Cs2KAm2Si4O14 (space group Cmmm, #65)
functional: DFT-r2SCAN
local magnetic moment on Am: 4.23 μ_B

AcPtH2 (space group R-3m, #166)
functional: DFT-r2SCAN
product of resistivity and electron mean free path along the least favourable axis: 18.3 ×10⁻¹⁶ Ω m²

PbEu2S3 (space group P-3m1, #164)
functional: r2SCAN+rVV10
local magnetic moment on Eu: 6.79 μ_B

Na2Zn3(SeO3)4 (space group C2/c, #15)
functional: DFT-HSE06
calculated smallest direct band-gap energy Eg,dir: 5.25 eV
calculated Eg (with SOC): 5.12 eV

PON (phosphorus oxynitride) (space group Cc, #9)
functional: DFT-r2SCAN
ΔHf: -1.26 eV atom⁻¹
experimental value: PON (alloy, I-42d): formation enthalpy = -371.7 kJ/mol (298 K, high-temperature solution calorimetry in sodium molybdate melt)

FrAgThS3 (space group Cmcm)
functional: r2SCAN+rVV10
occupied S 3p band center relative to the valence band maximum: -1.83 eV

C19H15BINO2 (space group P-1, #2)
functional: r2SCAN+rVV10
distance to the convex hull: 208 meV atom⁻¹
cohesive energy of the solid: 5.28 eV atom⁻¹
D_calc: 1.74 g/cc
formation energy E_f calculated with spin–orbit coupling (SOC): -0.160 eV atom⁻¹

C6H12N2O7P2 (space group P-1, #2)
functional: r2SCAN+rVV10
stiffness matrix element C44: 2.9 GPa
stiffness matrix element C55: 8.9 GPa
stiffness matrix element C66: 18.5 GPa
stiffness matrix element C14: -0.1 GPa
stiffness matrix element C15: 4.9 GPa
stiffness matrix element C16: 5.9 GPa